{"compound": "cubic OV", "method": "vdW-DF-cx", "mean atomic volume [Å3/atom]": 9.2, "measured": "volume 8.74 Å³/atom (diffraction)"}
{"compound": "monoclinic Bi2Cl8Hg3S2", "space_group": "C2/m, monoclinic", "method": "r2SCAN-L", "mean atomic volume [Å3/atom]": 27.4, "measured": "volume 26.40 Å³/atom (293 K, diffraction)"}
{"compound": "La2O7Zr2 pyrochlore", "method": "BEEF-vdW", "mean atomic volume [Å3/atom]": 14.7, "measured": "volume 14.35 Å³/atom (diffraction)"}
{"compound": "marcasite-type OsSb2", "method": "revPBE", "mean atomic volume [Å3/atom]": 22.3, "measured": "volume 21.24 Å³/atom (298 K, diffraction)"}
{"compound": "cubic O3Sb2", "space_group": "Fd-3m, cubic", "method": "r2SCAN0", "mean atomic volume [Å3/atom]": 17.9, "measured": "volume 17.34 Å³/atom (diffraction)"}
{"compound": "rhombohedral AlO3Pr", "method": "DFT (PBEsol)", "mean atomic volume [Å3/atom]": 10.7, "measured": "volume 10.78 Å³/atom (diffraction)"}
{"compound": "NaCl-type SnTe", "method": "DFT (PBEsol)", "mean atomic volume [Å3/atom]": 31.1, "measured": "volume 31.11 Å³/atom (diffraction)"}
{"compound": "orthorhombic ISSc", "space_group": "Pmmn, orthorhombic", "method": "HSE06 hybrid DFT", "mean atomic volume [Å3/atom]": 32.8}
{"compound": "magnesite (MgCO3)", "space_group": "R-3c", "method": "DFT (PBEsol)", "mean atomic volume [Å3/atom]": 9.3, "measured": "volume 9.30 Å³/atom (diffraction)"}
{"compound": "Li2BeF4", "space_group": "R-3", "method": "PBE+D3", "mean atomic volume [Å3/atom]": 10.9, "measured": "volume 10.82 Å³/atom (diffraction)"}
{"compound": "antifluorite Na2Se", "method": "HSE06+D3", "mean atomic volume [Å3/atom]": 24.1, "measured": "volume 26.31 Å³/atom (diffraction)"}
{"compound": "LiBO2", "space_group": "P21/c", "method": "vdW-DF3-opt2", "mean atomic volume [Å3/atom]": 9.2, "measured": "volume 9.26 Å³/atom (diffraction)"}
{"compound": "pyrite-type NiSe2", "space_group": "Pa-3", "method": "r2SCAN+D3", "mean atomic volume [Å3/atom]": 17.8, "measured": "volume 17.67 Å³/atom (diffraction)"}
{"compound": "rutile-type F2Fe", "method": "optB86b-vdW", "mean atomic volume [Å3/atom]": 12.1, "measured": "volume 12.17 Å³/atom (diffraction)"}
{"compound": "monoclinic CrNaO6Si2", "space_group": "C2/c, monoclinic", "method": "AM05", "mean atomic volume [Å3/atom]": 10.6, "measured": "volume 10.46 Å³/atom (diffraction)"}
{"compound": "cubic Mg2Sn", "method": "HSE06 hybrid DFT", "mean atomic volume [Å3/atom]": 25.8, "measured": "volume 25.73 Å³/atom (diffraction)"}
{"compound": "FeNdO3 perovskite", "method": "optB86b-vdW", "mean atomic volume [Å3/atom]": 11.8, "measured": "volume 11.82 Å³/atom (293 K, diffraction)"}
{"compound": "La3Si2", "space_group": "P4/mbm", "method": "rVV10", "mean atomic volume [Å3/atom]": 28.5}
{"compound": "cubic Laves phase Ir2Sc", "method": "r2SCANh", "mean atomic volume [Å3/atom]": 16.5, "measured": "volume 16.53 Å³/atom (diffraction)"}
{"compound": "Ba3Sr2Ti5O15", "space_group": "C2/m", "method": "RPBE", "mean atomic volume [Å3/atom]": 13.0}
{"compound": "spinel Sn3N4", "space_group": "Fd-3m", "method": "r2SCAN meta-GGA", "mean atomic volume [Å3/atom]": 13.2}
{"compound": "monoclinic TeTl2", "space_group": "C2/c, monoclinic", "method": "PET-MAD (a learned potential that was trained on r2SCAN), at its own relaxed structure and not DFT's", "mean atomic volume [Å3/atom]": 35.0, "measured": "volume 32.68 Å³/atom (293 K, diffraction)"}
{"compound": "rock-salt CaS", "space_group": "Fm-3m", "method": "MS2", "mean atomic volume [Å3/atom]": 23.0, "measured": "volume 23.03 Å³/atom (diffraction)"}
{"compound": "tetragonal Al14Ca12O33", "space_group": "I-4, tetragonal", "method": "MS2", "mean atomic volume [Å3/atom]": 14.5}